DFT results

TlHfS2Cl in P21/m
functional: r²SCAN
remark: without LO-TO splitting
highest Γ-point phonon frequency: 335 cm^-1

EuFeCoP2 in I-4m2, No. 119
functional: r²SCAN
remark: without LO-TO splitting
highest Γ-point phonon frequency: 417 cm^-1

MgTiRuIr in F-43m, No. 216, biaxially strained by +2% in the (111) plane, cell otherwise fixed
functional: HSE06
remark: without LO-TO splitting
highest Γ-point phonon frequency: 342 cm^-1

LaCoAl5 in P4/mmm, No. 123, under an applied pressure of 1.5 GPa
functional: PBEsol
remark: without LO-TO splitting
highest Γ-point phonon frequency: 382 cm^-1

Sn2As2Te5 in P-3m1, No. 164, under biaxial strain of +2% in the (0001) plane
functional: rVV10
remark: without LO-TO splitting
highest Γ-point phonon frequency: 156 cm^-1

CsNaOsO4 in I-4, -1.5% biaxial strain in the (100) plane, other dimensions held
functional: PBEsol
remark: without LO-TO splitting
highest Γ-point phonon frequency: 889 cm^-1

Na2SnGeTe4 in Fmm2
functional: r²SCAN
remark: without LO-TO splitting
highest Γ-point phonon frequency: 223 cm^-1

VTi2SiC4 in P3m1, No. 156, same cell size and shape as WTi2SiC4
functional: PET-OMat-S (machine-learned potential)
remark: without LO-TO splitting
highest Γ-point phonon frequency: 727 cm^-1

MgPb2SnSe4 in C2/m, No. 12
functional: PBEsol
remark: without LO-TO splitting
highest Γ-point phonon frequency: 198 cm^-1

L12 TiNi3 in Pm-3m, No. 221
functional: PET-OMat-S (machine-learned potential)
remark: without LO-TO splitting
highest Γ-point phonon frequency: 271 cm^-1

Cs2HgSnSe4 in I-4, No. 82
functional: HSE06
remark: without LO-TO splitting
highest Γ-point phonon frequency: 232 cm^-1

Pb4SnS4Se in R-3m, No. 166, under biaxial strain of +2% in the (0001) plane
functional: GAM
remark: without LO-TO splitting
highest Γ-point phonon frequency: 208 cm^-1

Sc3SiC in Pm-3m, No. 221
functional: BEEF-vdW
remark: without LO-TO splitting
highest Γ-point phonon frequency: 554 cm^-1

AlZn3 in R-3m, No. 166
functional: PBEsol
remark: without LO-TO splitting
highest Γ-point phonon frequency: 261 cm^-1

HfSi7 in Fm-3m
functional: PET-OMat-S (machine-learned potential)
remark: without LO-TO splitting
highest Γ-point phonon frequency: 312 cm^-1

At2I in C2, No. 5
functional: rVV10
remark: without LO-TO splitting
highest Γ-point phonon frequency: 119 cm^-1

LaNbAl4 in F-43m, No. 216
functional: HSE06
remark: without LO-TO splitting
highest Γ-point phonon frequency: 420 cm^-1

BaSc2As2 in I4/mmm, No. 139
functional: PET-MAD-S 1.6 (machine-learned potential)
remark: without LO-TO splitting
highest Γ-point phonon frequency: 288 cm^-1

half-Heusler TiCoSb in F-43m, -1% uniaxial strain along [110]
functional: PBEsol
remark: without LO-TO splitting
highest Γ-point phonon frequency: 270 cm^-1
expt.: unstrained TiCoSb (half-Heusler, F-43m): highest zone-centre phonon 264 cm⁻¹ (300 K, Raman spectroscopy)

AuCoTe2 in P63/mmc, No. 194
functional: r²SCAN
remark: without LO-TO splitting
highest Γ-point phonon frequency: 264 cm^-1

Pd2In3 in P-3m1, No. 164, uniaxial strain ∥ [0001]: +2.4%
functional: HSE06
remark: doubtful: the k-mesh, or the interpolation on it, may be too coarse; without LO-TO splitting
highest Γ-point phonon frequency: 169 cm^-1

LuAu4 in I4/mmm, No. 139, same cell size and shape as LaAu4
functional: PET-OMAD-S (machine-learned potential)
remark: without LO-TO splitting
highest Γ-point phonon frequency: 165 cm^-1

ZnMnF6 in R-3
functional: r²SCAN
remark: without LO-TO splitting
highest Γ-point phonon frequency: 636 cm^-1

xenotime-type lutetium phosphate, under an applied pressure of 6 GPa
functional: r²SCAN
remark: without LO-TO splitting
highest Γ-point phonon frequency: 1100 cm^-1
expt.: LuPO4 (I41/amd) at ambient pressure: highest zone-centre phonon 1067 cm⁻¹ (295 K, micro-Raman)